Calculated properties

r2SCAN predicts that Sc3 Se1 Te2 in P-3m1, No. 164 has a volume per atom of 23.7 Å^3/atom.

PBEsol gives NiWF6 (nickel tungsten fluoride) in R-3, No. 148 an elastic stiffness c44 of 33.00 GPa, a maximum atom-resolved spin moment of 1.366 μB, a VRH Poisson's ratio of 0.214, a polycrystalline longitudinal sound velocity of 3.147 km/s, an aggregate shear-wave velocity VS of 1.898 km/s and a θD^el of 266.0 K.

BLYP gives Pb3 Se2 Sn2 Te3 in R3m, No. 160 (remark: doubtful) an electron band mass of 0.13 m_e.

r2SCAN gives Mg6Zn2N in P4/mmm a volume per atom of 17.3 Å^3/atom.

PBEsol predicts that the Y-Zr-Ir-Al compound YZrIr2Al in I-4m2, No. 119 has a K0 of 146 GPa.

r2SCAN gives Al1 As4 B1 Ga1 In1 in I-4, No. 82 a total (electronic + ionic) dielectric constant of 13.0.

Experiment gives SiO2 (P42/mnm) an optical gap of 8.75 eV (single crystal, 290 K, optical absorption threshold). rev-vdW-DF2 predicts that β-cristobalite SiO2 in I-42d has a calculated smallest direct gap of 5.666 eV.

r²SCAN+D3(BJ) predicts that ZrPtSe2Te2 in P3m1 (+1.5% uniaxial strain along [11-20], other dimensions held) (remark: without LO-TO splitting) has an ω_max(Γ) of 239 cm⁻¹.